r2SCAN+rVV10 run on BaCuAl in P4/nmm finished: saturation magnetization = 0.045 T, spin polarization at the Fermi level = -5 %
r2SCAN+rVV10 run on EuO(NO3) in Aem2 finished: saturation magnetization = 0.94 T
r2SCAN+rVV10 run on Ba2AuAl in R3m finished: saturation magnetization = 0.046 T, spin polarization at the Fermi level = 27 %
r2SCAN meta-GGA run on layered perovskite Sr2RuO4 finished: saturation magnetization = 0.24 T, spin polarization at the Fermi level = -99 %
r2SCAN meta-GGA run on Fe2Co3Ni2 in C2/m finished: saturation magnetization = 1.88 T, spin polarization at the Fermi level = -62 %
r2SCAN meta-GGA run on monoclinic FeGe finished: saturation magnetization = 0.93 T, spin polarization at the Fermi level = -23 %; vs measured: FeGe (cubic B20, P213): saturation moment per atom 0.5 μB
r2SCAN+U+rVV10 run on FeRe2O8 in C2/m finished: saturation magnetization = 0.29 T